Computed values

Within r2SCAN, ZrNb₇ (P4/mmm) is found to have an enthalpy of formation of 0.0 eV atom⁻¹. Within rev-vdW-DF2, Lu₂O₂S (P3̄m1) is found to have an enthalpy of formation of -3.3 eV atom⁻¹. Within r2SCAN, Li₃NbS₄ (I4̄2m) is found to have a bulk modulus of 31 GPa. LaDyO₃ (P3m1) was studied in PET-OMat, Reuss's bound at 300 K, on a structure that the potential relaxed and DFT didn't, where its Reuss bulk modulus at 300 K from a machine-learning interatomic potential equals 108.4 GPa. Within PBEsol, of the electrons alone, PbSnO₃ (R3c) is found to have a n of 2.484 and a refractive index anisotropy (Δn) of 0.055. LaAuO₂ (R3̄m) was studied in r2SCAN, where its average volume per atom equals 19 A^3/atom. NaBiP₂Se₆ (P2₁) was studied in r2SCAN+rVV10, where its calculated band gap equals 2.0 eV. Experimentally, LuAuGe (P63mc) has a volume of 19.68 Å³/atom (diffraction). Within PBEsol, LuAuGe (P6₃mc) is found to have an average volume per atom of 19 A^3/atom. Within r2SCAN, Li2BeH4 (Pc) (remark: without LO-TO splitting) is found to have a highest-frequency Γ mode without LO–TO splitting of 1738 cm⁻¹. Li₆NBr₂F (Fm3̄m) was studied in HSE06, where its calculated smallest direct gap equals 3.41 eV. Within PBEsol, Cs2Cu3Se3 (Cm) is found to have a density ρ of 5.64 g/cm3 and an electronic density of states at the Fermi level N(EF) of 0.48 per eV per atom. Within r2SCAN, of the electrons alone, at long wavelengths, ZnPt(CN)₄ (P4̄2m) is found to have a n of 1.804 and a refractive index anisotropy (Δn) of 0.117. Within DD-RSH-CAM with spin-orbit coupling, ordered NaI₀.₅Br₀.₅ (R3̄m) is found to have a calculated band gap of 5.6 eV. BeSi2As2 (I-4m2) was studied in r2SCAN, where its energy relative to competing phases equals 13 meV/atom. Cs2HgS2 (I4/mmm) was studied in r2SCAN+rVV10, where its density ρ equals 4.21 g/cm3, its energy relative to competing phases equals 30 meV/atom and its atomization energy per atom equals 2.71 eV atom⁻¹. MgPd2Sb (Fm-3m) was studied in PBE, where its enthalpy of formation equals -0.6 eV atom⁻¹. CsNd₂CuSe₄ (Cmcm) was studied in r2SCAN, where its average volume per atom equals 29 A^3/atom. Within r2SCAN+rVV10, BaHg (Pm3̄m) is found to have a lowest plasma energy ħω_p over all polarisations of 5.13 eV, a planar-surface αs of 33 %, a localized surface plasmon resonance quality factor −ε1/ε2 at 633 nm of 0.60, a reflectance (633 nm) of 61 %, a visible light transmission (VLT) at 10 nm film thickness of 36 % and a polarization contrast in reflectance at 633 nm of 0 points. LuCuSe2 (P3m1) was studied in r2SCAN, where its ε(0) equals 15. Within r2SCAN with independent particles and HSE06's gap, at 589 nm, CdSnSCl₂ (Cmcm) (gap: HSE06, wavelength: 589, thickness: 500) is found to have a refractive index at 589 nm (for photon energies below the direct gap) of 2.33 and a birefringence Δn at 589 nm for a photon energy below the direct gap of 0.098. Within r2SCAN, Mg₂Zn₃Al (P6₃/mmc) is found to have a hyperbolic window width ΔE of 0.00 eV, a chroma √(a*² + b*²) of 2, a L* of 91, a red–green coordinate a* of -1, a CIE 1976 colour parameter b* of -1 and a lowest plasma energy ħω_p over all polarisations of 5.73 eV. TlPN2 (R32) was studied in r2SCAN+rVV10, where its enthalpy of formation equals -0.2 eV atom⁻¹. KNO3 (R3m) was studied in DD-r2SCANH, where its calculated band gap equals 8.6 eV. Within r2SCAN, TiTaRe₂ (Fm3̄m) is found to have a density ρ of 16.00 g/cm3, an energy relative to competing phases of -8 meV/atom, an atomization energy per atom of 7.44 eV atom⁻¹ and an electronic density of states at the Fermi level N(EF) of 0.49 per eV per atom.